trigonal Hf3S4Se2 in P-3m1, trigonal | SevenNet-0+D3(BJ) (machine-learned potential) (remark: without LO-TO splitting) | highest phonon wavenumber at q = 0 (without LO–TO splitting): 331 1/cm
rhombohedral CaPbPt3O8 in R3m, rhombohedral | DFT-LDA | calculated Eg (direct): 0.640 eV
monoclinic Zn2Sn3O8 in C2/m, monoclinic, external pressure of 4.5 GPa | GGA-PBEsol | unit-cell edge length a: 9.648 Å | length of lattice vector b: 6.095 Å | c: 5.384 Å | ρ: 6.542 g/cc | average nearest-neighbor distance: 2.011 Å | minimum distance from Sn to its nearest neighbors: 2.024 Å
trigonal InGa2PAs2 in P3m1, trigonal, uniaxial strain ∥ [11-20]: +1% | GGA-PBE | energy difference ΔE with respect to the unstrained lattice: 0.600 meV per atom | tension-positive uniaxial stress: 0.827 GPa
trigonal ordered Hf0.25Zr0.75N in P-3m1, trigonal, external pressure of 8 GPa | r2SCAN+rVV10 | V/N: 11.5 A^3/atom
tetragonal In3As2Sb in I-4m2, tetragonal | PBE0 | calculated Eg: 0.70 eV
monoclinic Sn3GeSi2N8 in Pm, monoclinic, (001)-plane biaxial strain: +3%, cell clamped out of plane | HSE06@PBE | calculated Eg: 2.26 eV
Al2CoCu in P4/mmm | PET-OMat-S (machine-learned potential) | Hill-averaged shear modulus GH: 66.29 GPa | VRH Young's modulus: 171.8 GPa | C11: 192.7 GPa | C12: 115.9 GPa | C13: 120.9 GPa | C33: 164.0 GPa
high quartz (silicon dioxide) | r²SCAN | calculated Eg (direct): 6.489 eV; vs experiment: SiO2 (P42/mnm): optical gap 8.75 eV (single crystal, 290 K, optical absorption threshold)
BaSrHfTiO6 in F-43m, +1.2% biaxial strain in the (110) plane | PET-OMat-S (machine-learned potential) | energy difference ΔE with respect to the unstrained lattice: 3.656 meV per atom | avg. in-plane stress (+ = tension): 3.330 GPa
hexagonal InB5N6 in P-62m, hexagonal | HSE06@PBE | calculated Eg: 4.66 eV
In4SeS3 in P-3m1 | GLLB-SC | calculated Eg: 1.59 eV
tetragonal CdSb (cadmium antimonide) in P4/mmm, tetragonal, using the InSb cell parameters | optB88-vdW | density of states N(E) averaged over approximately EF ± 0.2 eV: 0.489 states/eV per atom
tetragonal TiPd2Zn in P4/mmm, tetragonal, +2% biaxial strain parallel to (001) | GGA-PBEsol | V/N: 14.9 A^3/atom
trigonal K2PtF6 (potassium hexafluoroplatinate(IV)) in P-3m1, trigonal | r²SCAN | calculated Eg: 3.17 eV
rhombohedral ScYO3 in R3c, rhombohedral, uniaxial strain ∥ [0001]: -1.5% | PET-MAD-S 1.6 (machine-learned potential) | V/N: 12.7 A^3/atom
tetragonal Mn3Al in I4/mmm, tetragonal, (001)-plane biaxial strain: +2%, cell clamped out of plane | GGA-PBEsol | density of states N(E) averaged over approximately EF ± 0.2 eV: 0.932 states/eV per atom | mean carrier speed at the Fermi energy: 2.573 10⁵ m/s | spin polarisation of the electronic states near the Fermi level: -51.28 % | largest atomic spin magnetic moment: 2.667 μ_B | energy difference ΔE with respect to the unstrained lattice: 9.264 meV per atom | avg. in-plane stress (+ = tension): 5.951 GPa
hexagonal Fe3GeS4O in P-6m2, hexagonal | GGA-PBEsol | density of states N(E) averaged over approximately EF ± 0.2 eV: 1.110 states/eV per atom | spin polarisation of the electronic states near the Fermi level: -48.10 % | largest atomic spin magnetic moment: 3.124 μ_B
Pb2ZrTiO6 in I4/m, +1.2% biaxial strain in the (001) plane | MACE-MPA-0 (machine-learned potential) | energy difference ΔE with respect to the unstrained lattice: 3.025 meV per atom | avg. in-plane stress (+ = tension): 2.942 GPa
B11 TiAg in P4/nmm, +1.5% biaxial strain in the (001) plane, other dimensions held | GGA-PBE (remark: doubtful) | mean carrier speed at the Fermi energy: 2.703 10⁵ m/s
monoclinic Ni4B3 in C2/c, monoclinic | GGA-PBE | V/N: 8.6 A^3/atom; vs experiment: volume 8.52 Å³/atom (diffraction)
Ac2ZnSn in Fm-3m, +1% biaxial strain in the (001) plane | DFT-LDA | density of states N(E) averaged over approximately EF ± 0.2 eV: 0.874 states/eV per atom | mean carrier speed at the Fermi energy: 3.615 10⁵ m/s | energy difference ΔE with respect to the unstrained lattice: 0.901 meV per atom | avg. in-plane stress (+ = tension): 0.517 GPa
trigonal ordered NbS1.5Se0.5 in P3m1, trigonal | GFN1-xTB (tight binding) (remark: doubtful: it relaxed to a cell whose proportions differ from the given one's by over 8%; without LO-TO splitting) | highest phonon wavenumber at q = 0 (without LO–TO splitting): 341 1/cm
monoclinic HfWO5 in Pm, monoclinic | HSE06@PBE (remark: doubtful: the cell's symmetry or starting geometry may have kept it from a lower structure) | calculated Eg (direct): 3.446 eV